Simulation summary

ordered Mg0.5Zn0.5S (No. 123) by PBE → calculated band gap 0.00 eV
fluorite-type LuH2 (No. 225), biaxially strained by -2% in the (001) plane by r2SCAN (remark: without LO-TO splitting) → top optical phonon 1250 cm⁻¹ [observed: unstrained LuH2 (Fm-3m): highest zone-centre phonon 1200 cm⁻¹ (powder, Raman spectroscopy)]
Hg3SeTe2 (No. 164) by optB88-vdW → lowest optical phonon at the zone centre (negative if imaginary) 10.87 cm⁻¹
beta-Li3VO4, +1.5% biaxial strain parallel to (001), zero out-of-plane strain by PET-OMat-S+D3(BJ) (machine-learned potential) → energy relative to the unstrained cell 2.513 meV/atom, mean in-plane stress, positive in tension 2.474 GPa
Tl5Ga3 (No. 12) by rSCAN → calculated band gap 0.00 eV
Sr2TiSnO6 (No. 123) by PBE → mean electron mass 0.68 electron masses
SrMnSO2 (No. 123) by LDA (remark: not the ground state) → density 5.109 g/cm³, mean distance to the nearest neighbour 2.155 Å, lattice constant a 3.863 Å, lattice constant c 4.500 Å, mean distance from the Mn site to its 4 nearest neighbours 1.932 Å
AuCuSn2 (P-3m1) by RPBE → calculated band gap 0.00 eV
α-NaH2N by PBEsol (remark: without LO-TO splitting) → top optical phonon 3351 cm⁻¹ [observed: highest zone-centre phonon 3261 cm⁻¹ (powder, 295 K, Raman spectroscopy)]
ordered Zr0.5Ti0.5Cl4 (No. 3), biaxially strained by +1.5% in the (001) plane by r2SCAN+D3(BJ) → calculated smallest direct gap 2.801 eV
CrMnSe2 (P-3m1) by PBE (remark: not the ground state) → net moment 1.88 μB per atom
In2NAs (No. 156), biaxially strained by -1% in the (0001) plane by MACE-MPA-0 (machine-learned potential) → energy relative to the unstrained cell 1.671 meV/atom, mean in-plane stress, positive in tension -1.231 GPa
ReMoO6 (No. 90), -3% biaxial strain parallel to (100), zero out-of-plane strain by PBEsol → mean distance to the nearest neighbour 1.859 Å, shortest distance from Re to its first shell of neighbours 1.826 Å, longest distance from Re to its first shell of neighbours 1.881 Å
MnTiPSb (No. 156), at p = 2 GPa by PBEsol → volume 16.3 Å³ per atom
IrPt2NiSi4 (No. 6), biaxially strained by +1.5% in the (100) plane by r2SCAN → calculated band gap 0.00 eV
Li2TaNbO6 (No. 146) by revPBE → hole mass (harmonic mean over directions) 1.978 m_e